DFT results

## rhombohedral MgLa2VO6 (R-3, #148)
PBEsol+U results
total magnetic moment per atom: 0.10 μ_B/atom

## tetragonal SrFeN (P4/nmm, #129)
HSE12s results
total magnetic moment per atom: 1.20 μ_B/atom

## cubic BaFeO3 (Pm-3m)
DFT (PBEsol) results
total magnetic moment per atom: 0.70 μ_B/atom
experiment: saturation moment per atom = 0.7 μB (cubic perovskite, powder, in a saturating field, magnetisation)

## tetragonal Na2MnSnS4 (I-4, #82)
DFT (PBEsol) results
total magnetic moment per atom: 0.00 μ_B/atom

## tetragonal YCuMnGe2 (I-4m2, #119), [110] axis strained uniaxially by -1.5%
HISS results
total magnetic moment per atom: 0.81 μ_B/atom

## hexagonal WV3S8 (P-6m2, #187), lattice parameters set to WMo3S8 values
r2SCAN+D3(BJ) results
total magnetic moment per atom: 0.24 μ_B/atom

## VWO5 (Amm2)
optB88-vdW results
total magnetic moment per atom: 0.12 μ_B/atom

## tetragonal CoNiCu (I4mm, #107)
PBEsol+SOC results
total magnetic moment per atom: 0.73 μ_B/atom

## cubic Pd7Ni (Fm-3m, #225)
r2SCAN+rVV10 results
total magnetic moment per atom: 0.49 μ_B/atom

## cubic Fe3IrN (Pm-3m, #221)
DFT (PBEsol) results
total magnetic moment per atom: 1.41 μ_B/atom

## trigonal BeMn3Te4 (P3m1, #156)
DFT (PBEsol) results
remark: not the ground state
total magnetic moment per atom: 1.83 μ_B/atom

## HfOsCoGa (F-43m), on the lattice of HfFeCoGa
mBEEF results
total magnetic moment per atom: 0.00 μ_B/atom

## VSnS3Se (P3m1), on the lattice of VPtS3Se
DFT-LDA results
total magnetic moment per atom: 0.12 μ_B/atom

## Ta3Fe3Ni3Al2Ga (Imm2)
DFT (PBEsol) results
total magnetic moment per atom: 0.29 μ_B/atom

## L10 IrMn, [001] axis strained uniaxially by +2.25%
PBEsol+SOC results
total magnetic moment per atom: 0.00 μ_B/atom

## MgMnPt2 (Pmmm)
hybrid DFT (HSE06) results
total magnetic moment per atom: 0.00 μ_B/atom

## cubic VMnFeSn (F-43m, #216), lattice parameters set to TaMnFeSn values
AM05 results
total magnetic moment per atom: 0.00 μ_B/atom

## paramontroseite VO2, shear strain of +5.4% between the [001] and [100] directions
TPSS results
total magnetic moment per atom: 0.33 μ_B/atom

## Pt8NiPd (P4/m), +1.6% biaxial strain in the (001) plane, other dimensions held
DFT (PBEsol) results
total magnetic moment per atom: 0.18 μ_B/atom

## tetragonal Co3Zn (P4/mmm, #123)
SCAN results
total magnetic moment per atom: 1.28 μ_B/atom

## rhombohedral MgVCl6 (R-3, #148), lattice parameters set to MgCrCl6 values
hybrid DFT (HSE06) results
total magnetic moment per atom: 0.12 μ_B/atom

## tetragonal ErFe2Si2 (I4/mmm, #139)
hybrid DFT (HSE06) results
total magnetic moment per atom: 1.00 μ_B/atom

## rhombohedral MnS2 (R-3m, #166)
rVV10 results
total magnetic moment per atom: 0.98 μ_B/atom

## rhombohedral NiPtBr6 (R-3, #148)
r2SCANh results
remark: not the ground state
total magnetic moment per atom: 0.25 μ_B/atom